Simulation summary

1. CuS (space group F-43m): GGA-PBEsol mean atomic volume 16.8 Å³/atom [experimental value: CuS (P63/mmc): volume = 17.01 Å³/atom (diffraction)]
2. Ti2Sn (space group P63/mmc), P = 8 GPa: HSE (remark: without LO-TO splitting) maximum zone-center phonon frequency (no LO-TO splitting) 322 1/cm
3. La2Pd2GeAs (space group P-6m2), P = 2 GPa: r²SCAN density of states within about 0.2 eV of the Fermi energy 0.537 states/eV per atom
4. SnPb2CGe2 (space group I-4m2): r²SCAN bulk modulus 56 GPa